Task: estimate the DFT-r2SCAN result for Cu2ZnSnSeSTe2 [Cm].
Answer: electronic density of states near the Fermi level (within about 0.2 eV) 0.076 states/eV per atom

Task: estimate the PET-OMAD-S (machine-learned potential) result for Al4BiAsSb2 [R3m].
Answer: lowest zone-center optical phonon frequency (negative if imaginary) 34.69 cm^-1

Task: estimate the AM05 result for Ir2InCd [P4/mmm].
Answer: cell volume per atom 16.3 A^3/atom

Task: estimate the SevenNet-l3i5 (machine-learned potential) result for intermetallic FeCo2InGa3 [C2/m].
Answer: bulk modulus 120 GPa

Q: What does DFT (LDA) give for In4SnO8 (indium tin oxide) [C2/m]?
A: The CBM effective mass is 0.20 mₑ.

Task: estimate the rSCAN result for ordered Sc0.5In0.25Al0.25N [P3m1].
Answer: theoretical energy gap 2.10 eV

Task: estimate the r²SCAN+rVV10 result for intermetallic MoAl [Pmma] (remark: doubtful: it includes the strain energy of another functional's geometry).
Answer: ΔHf -0.13 eV/atom

Q: What does DFT-PBEsol give for Rb2AuAs (rubidium gold arsenide) [Cmcm]?
A: The CBM effective mass is 0.32 mₑ.

Task: estimate the DD-PBE0 result for C2BrNO [P-1] (at 4.5 GPa).
Answer: theoretical smallest valence-to-conduction band gap at the same k-point 5.050 eV

Q: What does MACE-MPA-0 (machine-learned potential) give for AgSeO3 [P2_1/m] (remark: without LO-TO splitting)?
A: The maximum zone-center phonon frequency (no LO-TO splitting) is 776 cm^-1.

Q: What does BEEF-vdW give for Zr2PtPd [Amm2]?
A: The ΔHf is -0.83 eV/atom.

Task: estimate the PET-OMAD-S (machine-learned potential) result for AuIn2Cu2Sb (gold indium copper antimonide) [R-3m] (remark: without LO-TO splitting).
Answer: maximum zone-center phonon frequency (no LO-TO splitting) 154 cm^-1

Q: What does HSE06+BSE give for Ba3HfSn2O9 (barium hafnium tin oxide) [P-3m1]?
A: The BSE refractive index at 589 nm is 2.095.

Task: estimate the DFT-PBEsol result for ordered InSn0.5Ge0.5Se2 [P2/m] (remark: without LO-TO splitting).
Answer: maximum zone-center phonon frequency (no LO-TO splitting) 150 cm^-1

Q: What does DFT-r2SCAN give for Mg2CdZnO4 [P-4m2]?
A: The ΔHf is -2.11 eV/atom.

Task: estimate the DFT-r2SCAN result for cubic ReO3 [Pm-3m] (at 3 GPa).
Answer: cell volume per atom 13.0 A^3/atom
When ReO3 (Pm-3m) at ambient pressure is measured, the volume is 13.02 Å³/atom (diffraction).

Q: What does DFT-r2SCAN give for Li2ThSnSe4 [P2/m] (-1% biaxial strain in the (001) plane)?
A: The theoretical smallest valence-to-conduction band gap at the same k-point is 1.191 eV.

Task: estimate the rVV10 result for ordered HfS1.25Te0.75 [P3m1] (remark: without LO-TO splitting).
Answer: maximum zone-center phonon frequency (no LO-TO splitting) 304 cm^-1

Q: What does evGW0@PBEsol give for AlGeO3 [P-31m] (at 10 GPa)?
A: The theoretical energy gap is 7.00 eV.

Q: What does HSE12s+SOC give for Cs2Al2P2S [C2/m] (+2% biaxial strain in the (001) plane, other dimensions held)?
A: The lowest zone-center optical phonon frequency (negative if imaginary) is 48.30 cm^-1.

Task: estimate the DFT-HSE06 result for Cu2ZnTiS2Se2 [Fmm2].
Answer: cell volume per atom 20.7 A^3/atom

Q: What does DFT-r2SCAN give for Tl3In2Cl2Br3 [Cm] (-1.2% biaxial strain in the (001) plane)?
A: The lowest zone-center optical phonon frequency (negative if imaginary) is 24.96 cm^-1.

Task: estimate the DFT-PBEsol result for LiRh2Ga [Fm-3m] (on the lattice of LiRh2Al).
Answer: electronic density of states near the Fermi level (within about 0.2 eV) 0.750 states/eV per atom and average vF 5.101 10⁵ m/s

Q: What does DFT-r2SCAN give for Li5NBr2 [Immm] (at 8 GPa)?
A: The theoretical energy gap is 2.87 eV.